DFT results

Crystal, Space group, System, Functional, Theoretical band gap [eV], measured
orthorhombic GeS, -, -, B3LYP, 2.28, band gap = 1.77 eV (B16)
orthorhombic tridymite (SiO2), C2221, -, HSE06@PBE, 7.34, "SiO2 (amorphous, fused silica): band gap = 9.0 eV (298 K)"
Ga5AsSb4, P4/mmm, -, DFT-LDA, 0.00, "GaAs0.2Sb0.8 (alloy, F-43m): band gap = 0.68 eV (polycrystal, 300 K, optical)"
NbHfSr2O6, P4/mmm, -, revTPSS, 0.00, -
CuGa5Se8, P-42m, -, r2SCAN meta-GGA, 0.81, -
MnBr2, C2/m, at 1.5 gigapascals, r2SCAN+rVV10, 2.63, "MnBr2 (P-3m1): band gap = 5.1 eV (film, 2 layers, 1.7 K, scanning tunnelling spectroscopy)"
β-Ge3N4, P63/m, started as P63/m, HSE06@PBE, 3.42, -
MoTi3N2, Imm2, "-3% (100) biaxial strain, out-of-plane dimension fixed", r2SCAN meta-GGA, 0.00, -
CaF2, Fm-3m, -1.2% (001) biaxial strain, GW (G0W0 from PBE), 10.68, unstrained CaF2 (Fm-3m): band gap = 12.0 eV (298 K)
TiSiO4, C2, -, TPSS, 4.07, -
Sn3CuO4, -, "atomically thin sheet, +1.5% in-plane uniaxial strain perpendicular to the shortest lattice vector", PBEsol+D3, 0.00, -
Ti3Al, P63/mmc, +1.2% shear strain between [0001] and [1-100], r2SCAN meta-GGA, 0.00, "unstrained Ti3Al (P63/mmc): band gap = 0 eV (metallic, no gap)"
ThB12, Fm-3m, -, DFT-LDA, 0.00, -
AsSbSeTe2, -, atomically thin sheet, HSE06 hybrid DFT, 0.64, -
SiC, P-6m2, -, vdW-DF-cx, 1.27, "SiC (hexagonal, P63mc): band gap = 3.0 eV (293 K)"
GeSi2O6, C2, -2% biaxial strain in the (001) plane, DFT (PBEsol), 4.74, -